{"formula": "TaMo3S8", "sg": "Pmm2", "xc": "PBE+D3(BJ)", "formation energy per atom [eV per atom]": -1.04}
{"formula": "ordered YIn0.5Ga1.5N3", "sg": "P31m", "case": "ε_biax = -3% in the (0001) plane", "xc": "GGA-PBEsol", "a-axis length [Å]": 5.767, "lattice parameter c [Å]": 5.688, "crystallographic density Dx [g/cm3]": 5.938, "mean nearest-neighbour distance [Å]": 1.994, "shortest center-to-vertex distance in the Ga coordination polyhedron [Å]": 1.917, "longest Ga–neighbour distance in the first coordination sphere [Å]": 2.026}
{"formula": "ordered PbTe0.5S0.5", "sg": "Ima2", "xc": "GGA-PBEsol", "formation energy per atom [eV per atom]": -0.28}
{"formula": "chromium antimony trisulfide", "case": "2D form, strained -1.2% along both in-plane axes", "xc": "DFT-LDA", "calculated bandgap [eV]": 0.00}
{"formula": "Cd2 Mg1 Te3", "sg": "P3m1", "case": "biaxially strained by +2% in the (0001) plane, cell otherwise fixed", "xc": "HSE06@PBE", "calculated bandgap [eV]": 1.71}
{"formula": "Co3 In1 Pb1 S2", "sg": "R-3m", "xc": "PET-OMat-S (machine-learned potential)", "elastic tensor component C44 [GPa]": 44.71}
{"formula": "C1 O8 Si3", "sg": "P3m1", "xc": "DFT-LDA", "average electron effective mass [m0]": 0.61}
{"formula": "ordered In0.5Ga0.5AlO3", "sg": "R3", "case": "ε_biax = +1% in the (0001) plane", "xc": "r2SCAN meta-GGA", "calculated lowest direct bandgap [eV]": 3.451}
{"formula": "As2 Ba1 Co1 Cu1", "sg": "F222", "xc": "DFT-LDA", "D(E) averaged from about 0.4 eV below to about 0.4 eV above EF [states/eV per atom]": 0.793, "maximum spin magnetic moment on a single atom [Bohr magnetons]": 0.246}
{"formula": "HgPbBi2", "sg": "P3m1", "xc": "PW91", "remark": "doubtful: it includes the strain energy of another functional's geometry", "formation energy per atom [eV per atom]": 0.20}
{"formula": "wurtzite CdSe", "sg": "P63mc", "case": "-0.75% biaxial strain in the (0001) plane", "xc": "SevenNet-0+D3(BJ) (machine-learned potential)", "strain energy per atom [meV/atom]": 0.732, "direction-averaged in-plane stress σip (positive for tension) [GPa]": -0.550}
{"formula": "Sc2Au2Sn", "sg": "P4/mbm", "xc": "GGA-PBE", "volume per atom [A^3/atom]": 20.8}
{"formula": "C1 O1 Pb1 Zr1", "sg": "P3m1", "xc": "rev-vdW-DF2", "remark": "doubtful: the gap is so narrow that the bands may be inverted", "average electron effective mass [m0]": 0.64}
{"formula": "Ag3 Cu3 Sn2", "sg": "Pm", "case": "biaxially strained by +2.4% in the (001) plane, cell otherwise fixed", "xc": "GGA-PBEsol", "D(E) averaged from about 0.2 eV below to about 0.2 eV above EF [states/eV per atom]": 0.258, "strain energy per atom [meV/atom]": 12.43, "direction-averaged in-plane stress σip (positive for tension) [GPa]": 4.944}
{"formula": "Cl1 Hg2 P1", "sg": "R3m", "xc": "SevenNet-l3i5 (machine-learned potential)", "Voigt–Reuss–Hill shear modulus [GPa]": 6.76, "VRH Young's modulus [GPa]": 18.34, "elastic tensor component C11 [GPa]": 56.01, "elastic tensor component C12 [GPa]": 30.41, "elastic tensor component C13 [GPa]": 9.06, "elastic tensor component C33 [GPa]": 19.41}
{"formula": "Cu1 O2 Pb1", "sg": "P4mm", "xc": "DFT-LDA", "remark": "without LO-TO splitting", "highest phonon wavenumber at q = 0 (without LO–TO splitting) [1/cm]": 547}
{"formula": "ordered WS1.75Te0.25", "sg": "Cm", "case": "+0.8% strain applied along the [100] axis", "xc": "PBE+D3(BJ)", "a-axis length [Å]": 11.14, "lattice parameter b [Å]": 6.374, "lattice parameter c [Å]": 6.523, "crystallographic density Dx [g/cm3]": 8.115, "mean nearest-neighbour distance [Å]": 2.433, "shortest center-to-vertex distance in the Te coordination polyhedron [Å]": 2.706}
{"formula": "tetrataenite (NiFe)", "case": "-1.5% strain applied along the [001] axis", "xc": "GGA-PBE", "remark": "without LO-TO splitting", "highest phonon wavenumber at q = 0 (without LO–TO splitting) [1/cm]": 293}
{"formula": "ordered In0.25Ga0.75Se0.75S0.25", "sg": "P3m1", "case": "+4.5% strain applied along the [1-100] axis", "xc": "PBE+D3(BJ)", "lowest zone-centre optic mode frequency (negative when imaginary) [1/cm]": 19.40}
{"formula": "TiVO4", "sg": "P-421m", "case": "+3% biaxial strain in the (100) plane, other dimensions held", "xc": "GGA-PBEsol", "mean nearest-neighbour distance [Å]": 1.884, "shortest center-to-vertex distance in the V coordination polyhedron [Å]": 1.864, "longest V–neighbour distance in the first coordination sphere [Å]": 2.029}
{"formula": "ordered Mg0.5Zn0.5O", "sg": "I-42d", "case": "ε_biax = -0.5% in the (100) plane", "xc": "GGA-PBEsol", "ε(0)": 7.3}
{"formula": "Mo2 Ta2 W1", "sg": "Fmmm", "case": "+1.6% strain applied along the [001] axis", "xc": "GGA-PBEsol", "longest Mo–neighbour distance in the first coordination sphere [Å]": 3.217, "average strain perpendicular to the loading direction [%]": -0.531}
{"formula": "zinc-blende InP", "sg": "F-43m", "measured": "band gap = 1.41 eV", "xc": "GW (G₀W₀@PBE)", "calculated lowest direct bandgap [eV]": 1.038}
{"formula": "B1 yttrium monotelluride", "measured": "volume = 28.30 Å³/atom (diffraction)", "xc": "r2SCAN meta-GGA", "volume per atom [A^3/atom]": 29.3}
{"formula": "Ge3Si", "sg": "C2/m", "xc": "PET-MAD-S 1.6 (machine-learned potential)", "volume per atom [A^3/atom]": 22.2}
{"formula": "MoP", "sg": "P-6m2", "case": "-2.4% uniaxial strain along [0001]", "measured": "unstrained MoP (P-6m2): highest zone-centre phonon = 409 cm⁻¹ (single crystal, Raman at room temperature)", "xc": "SevenNet-0 (machine-learned potential)", "remark": "without LO-TO splitting", "highest phonon wavenumber at q = 0 (without LO–TO splitting) [1/cm]": 339}
{"formula": "gallium monophosphide", "sg": "R-3m", "case": "ε_biax = +1% in the (11-20) plane", "xc": "GGA-PBEsol", "strain energy per atom [meV/atom]": 2.262, "direction-averaged in-plane stress σip (positive for tension) [GPa]": 1.769}
{"formula": "Co1 Fe6 Pd1", "sg": "Amm2", "xc": "GGA-PBEsol", "D(E) averaged from about 0.2 eV below to about 0.2 eV above EF [states/eV per atom]": 0.764, "degree of spin polarisation around EF [%]": -53.75, "maximum spin magnetic moment on a single atom [Bohr magnetons]": 2.712}
{"formula": "As1 In1 S1 Te2", "case": "2D form, with the lattice vectors of InSbSTe2", "xc": "PW91", "calculated bandgap [eV]": 0.40}
{"formula": "Ge2 Pd3 Pt2 V3", "sg": "P3m1", "xc": "r2SCAN meta-GGA", "crystallographic density Dx [g/cm3]": 9.624, "mean nearest-neighbour distance [Å]": 2.506, "a-axis length [Å]": 4.050, "lattice parameter c [Å]": 12.24, "avg. 1NN shell distance (V site) [Å]": 2.665}
{"formula": "N5 Nb3 Ti2", "sg": "C2/m", "case": "+2% strain applied along the [100] axis", "xc": "PET-MAD-S 1.6 (machine-learned potential)", "strain energy per atom [meV/atom]": 2.849, "axial stress under uniaxial loading (tensile positive) [GPa]": 4.443}
{"formula": "ordered ZnS0.5Se0.5", "sg": "P3m1", "xc": "GGA-PBEsol", "volume per atom [A^3/atom]": 20.7}